First-principles data

Formula  Space group  System  Functional  Volume [A^3/atom]  experiment
GaSiSb  P-3m1  -  r²SCAN+SOC  26  -
KNbSe2  P63/mmc  -  GGA-PBEsol  22  volume 22.34 Å³/atom (diffraction)
Hf3Pt2SSe9  P3m1  -  r²SCAN+rVV10  24  -
Ti3RhMnCo  I4/mmm  -  GGA-PBEsol  13  -
In2GaAsSb2  P-4m2  pressure: 4 GPa  HSE  29  -
La2SeSHF  P-6m2  2/2 superlattice  r²SCAN  20  -
Re3FeB4  Pm  -  GGA-PBEsol  9  -
Cu2Bi2O2SSe  P4mm  -1.2% uniaxial strain parallel to [001]  HSE06+D3(BJ)  16  -
TiMo3  Immm  -  GGA-PBEsol  15  -
stannite-type CuZn2InS4  -  +2.4% uniaxial strain parallel to [110]  GGA-PBEsol  20  -
Y2AlSi2  Immm  (001)-plane biaxial strain: -0.5%  HISS  20  unstrained Y2AlSi2 (Immm): volume 20.17 Å³/atom (diffraction)
BaSrLaCa3  I4/mmm  -  GGA-PBEsol  44  -
Ga2AlN2As  P3m1  at 2 GPa  r²SCAN  14  -
HfPS  P4/nmm  -  r²SCAN  17  -
Ga3AlBN5  R3m  -  r²SCAN  10  -
RbAu3S2  P-3m1  -  GGA-PBEsol  27  -
PdAlTe4  C2/m  (001)-plane biaxial strain: -0.8%  GGA-PBEsol  25  -
HfTi3Ge2  Fmm2  -  GGA-PBEsol  17  -
PbCd3Se2S2  C2  -  SevenNet-l3i5 (machine-learned potential)  30  -
orthorhombic tridymite (silica)  C2221  -  GGA-PBEsol  15  volume 15.08 Å³/atom (diffraction)
Rb2CdF6  Fm-3m  -  PET-MAD-S 1.6 (machine-learned potential)  18  -
TaNbW2BC  P1  -  r²SCAN+D3(BJ)-ATM  13  -
La4Sn3PbO4  I4mm  -  BEEF-vdW  24  -
RbKCl2F2  Cmcm  -  PET-MAD-S 1.6 (machine-learned potential)  23  -
TaW2N3  Cm  -  PET-MAD-S 1.6 (machine-learned potential)  10  -
Mg5OSe4  I-4m2  -  MACE-MPA-0+D3(BJ) (machine-learned potential)  22  -
Mg2Hg2ZnS5  Cm  -  BLYP+D3(BJ)  23  -
Pt2AgSn  Fm-3m  -  GGA-PBEsol  17  -
CaCu2Se2  P-3m1  -  GGA-PBEsol  19  -
MgBi2O6  C2/m  -  GGA-PBEsol  14  -
Hf2PtH2  I4/mmm  -  GGA-PBEsol  12  -
lithium antimonide  Pm-3n  -  r²SCAN  18  Li3Sb (Fm-3m): volume 17.64 Å³/atom (diffraction)